When BaNiSn3 in I4mm, No. 107 is calculated with r2SCAN, the calculated density is 7.154 g/cm^3, the mean nearest-neighbor separation is 2.769 Å, the a-axis lattice constant is 4.839 Å, the lattice parameter c is 10.95 Å and the mean distance between the nickel site and the 5 closest atoms is 2.601 Å. When BaNiSn3 (I4mm) is measured, a = 4.82 Å (single crystal, single-crystal X-ray diffraction).

We ran r2SCAN on CdHgZn2S4 in Cm (+0.75% uniaxial strain along [010]) and found that its volume is 22.5 Å³ per atom.